Benchmark for LaNiIn (P-62m)

Lattice constant a: calculated: DFT (r2SCAN) 7.515 Å | lab: 7.613 Å (Fe2P type); 7.591 Å
Lattice constant c: calculated: DFT (r2SCAN) 4.092 Å | lab: 4.05 Å; 4.035 Å (Fe2P type)